{"compound": "RbCu2VS4", "space_group": "No. 40", "method": "DFT-HSE06", "computed least direct gap [eV]": 2.23, "computed band gap with spin-orbit coupling [eV]": 2.14, "lab value": "band gap 1.45 eV (optical measurement)"}
{"compound": "Na2CuP", "space_group": "No. 63", "method": "DFT-HSE06", "computed least direct gap [eV]": 1.49}
{"compound": "Ba3(BO3)2", "space_group": "R-3c", "method": "DFT-HSE06", "computed least direct gap [eV]": 6.07}
{"compound": "Cu2VO5", "space_group": "No. 58", "method": "DFT-HSE06", "computed least direct gap [eV]": 2.00, "density [g/cm³]": 4.00}
{"compound": "LiCdAs", "space_group": "No. 129", "method": "DFT-HSE06", "computed least direct gap [eV]": 0.63}
{"compound": "spinel ZnFeCrO4", "space_group": "No. 74", "method": "DFT-HSE06", "computed least direct gap [eV]": 2.71, "density [g/cm³]": 5.36, "energy above competing phases [meV/atom]": 1}
{"compound": "alpha-B2O3", "space_group": "No. 152", "method": "DFT-r2SCAN", "computed least direct gap [eV]": 7.59}
{"compound": "pyrochlore Cd2Sb2O7", "method": "DFT-HSE06", "computed least direct gap [eV]": 2.47, "density [g/cm³]": 7.08, "energy above competing phases [meV/atom]": -47}
{"compound": "NaGaSe2", "space_group": "No. 140", "method": "DFT-HSE06", "computed least direct gap [eV]": 2.76}
{"compound": "Ba4Sn3O10", "space_group": "No. 64", "method": "r²SCANh", "computed least direct gap [eV]": 4.66, "density [g/cm³]": 6.413, "energy above competing phases [meV/atom]": 84}
{"compound": "CuZnW2O8", "space_group": "No. 1", "method": "r²SCAN+U", "computed least direct gap [eV]": 2.17}
{"compound": "SrLaFeO4", "space_group": "No. 107", "method": "r²SCAN+U", "computed least direct gap [eV]": 2.62}